DFT results

Calculations on iron diantimonide (FeSb2) (space group Pnnm) with r2SCAN (remark: without LO-TO splitting) yield a highest-frequency Γ mode without LO–TO splitting of 288 1/cm. As measured, it has a highest zone-centre phonon of 269.1 cm⁻¹ (orthorhombic Pnnm, single crystal, 295 K, infrared reflectance).

Calculations on CaZnPb (space group P63mc) (under 0.5 GPa) with SevenNet-l3i5 (machine-learned potential) (remark: without LO-TO splitting) yield a highest-frequency Γ mode without LO–TO splitting of 165 1/cm.

With PET-OMAD-S (machine-learned potential), we obtain for TiMo3 (space group P4/mmm) (remark: without LO-TO splitting) a highest-frequency Γ mode without LO–TO splitting of 292 1/cm.

With r2SCAN, we obtain for Rb2ZrCl4Br2 (space group I4/mmm) (on the lattice of Rb2TiCl4Br2) (remark: without LO-TO splitting) a highest-frequency Γ mode without LO–TO splitting of 316 1/cm.

Calculations on silver indium telluride (AgInTe2) (space group I-42d) (under 0.5 GPa) with HSE06 (remark: without LO-TO splitting) yield a highest-frequency Γ mode without LO–TO splitting of 168 1/cm. Measurements on AgInTe2 (I-42d) at ambient pressure find a highest zone-centre phonon of 168 cm⁻¹ (far-infrared reflectivity).

Calculations on Pd2Cu2Zn (space group I4/mmm) with PBEsol (remark: without LO-TO splitting) yield a highest-frequency Γ mode without LO–TO splitting of 230 1/cm.

With HSE06, we obtain for Nb2MoAu2 (space group I4/mmm) (remark: without LO-TO splitting) a highest-frequency Γ mode without LO–TO splitting of 260 1/cm.

Calculations on In2Ga5P4As3 (space group Cm) with r2SCAN (remark: without LO-TO splitting) yield a highest-frequency Γ mode without LO–TO splitting of 365 1/cm.

With r2SCAN, we obtain for rhombohedral barium titanium oxide (uniaxial strain ∥ [1-100]: -0.8%) (remark: without LO-TO splitting) a highest-frequency Γ mode without LO–TO splitting of 527 1/cm. Experimentally, unstrained BaTiO3 (R3m) has a highest zone-centre phonon of 522 cm⁻¹ (single crystal, Raman scattering).

With r2SCAN, we obtain for La6LuScO2 (space group Fm-3m) (+1% biaxial (001) strain at constant perpendicular cell length) (remark: without LO-TO splitting) a highest-frequency Γ mode without LO–TO splitting of 301 1/cm.

With r2SCAN, we obtain for KNa2BiBr6 (space group R3) (+1.6% biaxial (0001) strain at constant perpendicular cell length) (remark: without LO-TO splitting) a highest-frequency Γ mode without LO–TO splitting of 160 1/cm.

Calculations on NbW (space group P4/nmm) with r2SCAN (remark: without LO-TO splitting) yield a highest-frequency Γ mode without LO–TO splitting of 257 1/cm.

Calculations on CaMgSn (space group Pnma) with r2SCAN (remark: without LO-TO splitting) yield a highest-frequency Γ mode without LO–TO splitting of 251 1/cm.

With HSE06+D3, we obtain for CClN (space group Pmmn) (under 3 GPa) (remark: without LO-TO splitting) a highest-frequency Γ mode without LO–TO splitting of 2364 1/cm. Experimentally, CClN (Pmmn) at ambient pressure has a highest zone-centre phonon of 2210 cm⁻¹ (polycrystal, 78 K, Raman).

Calculations on NaLiBe2P2 (space group P-3m1) (with the lattice vectors of NaLiBe2As2) with r2SCAN (remark: without LO-TO splitting) yield a highest-frequency Γ mode without LO–TO splitting of 573 1/cm.

With PBEsol, we obtain for In2Al3PAs4 (space group I-4m2) (under 2 GPa) (remark: without LO-TO splitting) a highest-frequency Γ mode without LO–TO splitting of 412 1/cm.

Calculations on Re2CoZn (space group P4mm) with PET-OMat-S (machine-learned potential) (remark: without LO-TO splitting) yield a highest-frequency Γ mode without LO–TO splitting of 221 1/cm.

Calculations on Cu2HgSnSe2Te2 (space group Fmm2) with PET-OMAD-S (machine-learned potential) (remark: without LO-TO splitting) yield a highest-frequency Γ mode without LO–TO splitting of 203 1/cm.

Calculations on BeMg3TeS3 (space group R3m) with GAM (remark: without LO-TO splitting) yield a highest-frequency Γ mode without LO–TO splitting of 465 1/cm.

Calculations on Fr2Mn2BrCl5 (space group Amm2) with r2SCAN (remark: not the ground state; without LO-TO splitting) yield a highest-frequency Γ mode without LO–TO splitting of 269 1/cm.

With PBEsol, we obtain for NaCaLuH6 (space group P-6) (-1% (0001) biaxial strain) (remark: without LO-TO splitting) a highest-frequency Γ mode without LO–TO splitting of 1231 1/cm.

Calculations on InAl2B2N5 (space group Imm2) (uniaxial strain ∥ [001]: -3%) with HSE06 (remark: without LO-TO splitting) yield a highest-frequency Γ mode without LO–TO splitting of 980 1/cm.

Calculations on GaAl3BAs5 (space group R3m) (-0.75% (0001) biaxial strain) with r2SCAN (remark: without LO-TO splitting) yield a highest-frequency Γ mode without LO–TO splitting of 632 1/cm.

Calculations on Ca2MgY (space group P4mm) with PET-OMAD-S (machine-learned potential) (remark: without LO-TO splitting) yield a highest-frequency Γ mode without LO–TO splitting of 202 1/cm.

With HSE06, we obtain for BaSrPdGa (space group R3m) (at 4 GPa) (remark: without LO-TO splitting) a highest-frequency Γ mode without LO–TO splitting of 192 1/cm.

With r2SCAN, we obtain for La2Zn3InAl4 (space group Amm2) (remark: without LO-TO splitting) a highest-frequency Γ mode without LO–TO splitting of 285 1/cm.

With HSE06, we obtain for In3Al4P4As3 (space group R3m) (remark: without LO-TO splitting) a highest-frequency Γ mode without LO–TO splitting of 458 1/cm.

Calculations on V6WPt (space group I4/mmm) with r2SCAN (remark: without LO-TO splitting) yield a highest-frequency Γ mode without LO–TO splitting of 322 1/cm.

With PET-OMAD-S (machine-learned potential), we obtain for HgTl2PbCl4 (space group C2/m) (remark: without LO-TO splitting) a highest-frequency Γ mode without LO–TO splitting of 192 1/cm.

Calculations on CsSrCO3F (space group P-6m2) (+0.75% (11-20) biaxial strain) with PBEsol (remark: without LO-TO splitting) yield a highest-frequency Γ mode without LO–TO splitting of 1434 1/cm.

Calculations on InAl3SbAs3 (space group P3m1) (+3% biaxial (10-10) strain at constant perpendicular cell length) with r2SCAN (remark: without LO-TO splitting) yield a highest-frequency Γ mode without LO–TO splitting of 346 1/cm.

With PET-OMAD-S (machine-learned potential), we obtain for In7PSb6 (space group I-4m2) (remark: without LO-TO splitting) a highest-frequency Γ mode without LO–TO splitting of 265 1/cm.